DFT (PBE) run on LiInCl4, sheet finished: calculated min. direct gap = 3.505 eV
PET-OMat-S (machine-learned potential) run on WSO6 in P4mm, #99 finished: highest Γ-point phonon frequency of the simulation cell = 1246 cm-1
DFT (r2SCAN) run on FeCo2Ni in P3m1 finished: total magnetic moment per atom = 1.76 Bohr magnetons per atom
DFT-LDA run on theta-CuGa2 finished: mean atomic volume = 15.7 A^3/atom; vs measured: volume = 15.59 Å³/atom (diffraction)